wurtzite zinc telluride (P6_3mc), uniaxial strain ∥ [11-20]: +1.5% | r²SCAN0 | calculated smallest direct gap: 3.164 eV; vs experiment: ZnTe (P63mc): band gap = 2.3 eV (nanostructure, micro-photoluminescence of single nanowires at room temperature)